{"compound": "W3GeSi5", "space_group": "I4mm, #107", "system": "(110) surface, 9.1 Å film", "method": "HISS", "electronic DOS in a window of about ±0.2 eV centered on the Fermi energy [states/eV per atom]": 0.303}
{"compound": "Sr3Rh8B6", "space_group": "Fmmm", "system": "C substituting for B (5-fold site), 1 in 12", "method": "HSE06", "electronic DOS in a window of about ±0.4 eV centered on the Fermi energy [states/eV per atom]": 0.187}
{"compound": "ilmenite-type CaSnO3", "system": "Si_Sn defect, 1 in 8", "method": "r2SCAN+rVV10", "ΔE_sub [eV]": -2.13}
{"compound": "RhAuCu4", "space_group": "F-43m, #216", "system": "Au_Cu⁰ defect, 24-atom cell", "method": "r2SCAN", "electronic DOS in a window of about ±0.4 eV centered on the Fermi energy [states/eV per atom]": 0.419}
{"compound": "C49 TiSi2", "space_group": "Cmcm, #63", "system": "(110) surface, 17.0 Å film", "method": "PBEsol", "electronic DOS in a window of about ±0.2 eV centered on the Fermi energy [states/eV per atom]": 0.365}
{"compound": "La2CoPtGe4", "space_group": "Amm2, #38", "system": "(010) surface, 4.3 Å film", "method": "SevenNet-0 (machine-learned potential)", "surface energy [J m-2]": 0.91}
{"compound": "LaNi2In", "space_group": "P63/mmc", "system": "(11-20) surface, 11.0 Å film", "method": "GAM", "electronic DOS in a window of about ±0.2 eV centered on the Fermi energy [states/eV per atom]": 0.771}
{"compound": "WMo3S7Te", "space_group": "Pm, #6", "system": "Te_i⁰ defect, 24-atom cell, from the pure elements", "method": "r2SCAN+D3(BJ)-ATM", "remark": "doubtful: the cells may differ in a second way, such as a distortion that only some of them made, so their differences needn't come from the stated change", "formation enthalpy [eV]": 2.83}
{"compound": "lacunar spinel V4GaSe8", "space_group": "F-43m", "system": "(001) surface, 15.1 Å film", "method": "HSE06", "remark": "doubtful: it includes the strain energy of another functional's geometry", "surface energy [J m-2]": 0.05}
{"compound": "CsY2Br7", "space_group": "Cmmm, #65", "method": "PET-OMat-S (machine-learned potential)", "ΔEf [eV/atom]": -2.02}
{"compound": "Cd6SSe2Te3", "space_group": "Cm, #8", "system": "Mg_Cd defect (site 5 of 6), 1 in 18", "method": "HSE06", "calculated maximum gap around the Fermi energy [eV]": 1.275, "calculated E_gap (HOMO-LUMO) [eV]": 1.275}
{"compound": "NbB3", "space_group": "C2/c", "system": "Ta substituting for Nb, 25% Ta", "method": "vdW-DF3-opt2", "electronic DOS in a window of about ±0.4 eV centered on the Fermi energy [states/eV per atom]": 0.243}
{"compound": "Pd4Au2Ag", "space_group": "P1", "method": "HSE06", "electronic DOS in a window of about ±0.4 eV centered on the Fermi energy [states/eV per atom]": 0.643}
{"compound": "Ti4InSbN2", "space_group": "P-6m2, #187", "system": "(11-20) surface, 7.9 Å film", "method": "r2SCAN+D3(BJ)-ATM", "electronic DOS in a window of about ±0.2 eV centered on the Fermi energy [states/eV per atom]": 0.593}
{"compound": "LiSH", "space_group": "Ama2", "method": "SevenNet-l3i5 (machine-learned potential)", "cell volume per atom [Å3/atom]": 16.2, "observed": "volume 15.90 Å³/atom (diffraction)"}
{"compound": "YbCr2Si2", "space_group": "I4/mmm, #139", "method": "optB86b-vdW", "remark": "4f moments left out", "electronic DOS in a window of about ±0.4 eV centered on the Fermi energy [states/eV per atom]": 0.871, "spin polarisation near the Fermi level [%]": 10.07, "highest spin magnetic moment among all atomic sites [μB]": 0.143}
{"compound": "trirutile Ta2VO6", "system": "Te_Ta defect, 12.5% Te", "method": "HSE06", "remark": "not the ground state", "calculated E_gap (HOMO-LUMO) [eV]": 1.145, "total spin magnetic moment of the cell [μB]": 11, "highest spin magnetic moment among all atomic sites [μB]": 2.362}
{"compound": "Sc3CF3", "space_group": "R-3", "method": "rVV10", "cell volume per atom [Å3/atom]": 13.6}
{"compound": "Ti3Rh2In3", "space_group": "P-62m", "system": "Hf substituting for Ti, 1 in 9", "method": "r2SCAN", "ΔE_sub [eV]": -0.10}
{"compound": "CaIr2SiGe", "space_group": "P4/nmm, #129", "system": "(100) surface, 4.1 Å film", "method": "LDA", "WF [eV]": 4.32}
{"compound": "Y3GaN", "space_group": "Pm-3m, #221", "system": "V_Ga⁰ defect, 40-atom cell, from the pure elements", "method": "LDA", "remark": "doubtful: it includes the strain energy of another functional's geometry", "formation enthalpy [eV]": 4.19}
{"compound": "SrOsO3", "space_group": "C2/m, #12", "system": "(001) surface, 8.2 Å film", "method": "LDA", "electron affinity [eV]": 3.87}
{"compound": "Zr2Cu2P3", "space_group": "P-1", "system": "O substituting for P (next to 4 Cu and 3 Zr), 1 in 12", "method": "HISS", "electronic DOS in a window of about ±0.4 eV centered on the Fermi energy [states/eV per atom]": 0.253}
{"compound": "Ti3WSi8", "space_group": "C222, #21", "system": "Al_Si defect (next to 9 Si, 4 Ti and 1 W), 1 in 16", "method": "HSE06", "electronic DOS in a window of about ±0.4 eV centered on the Fermi energy [states/eV per atom]": 0.234}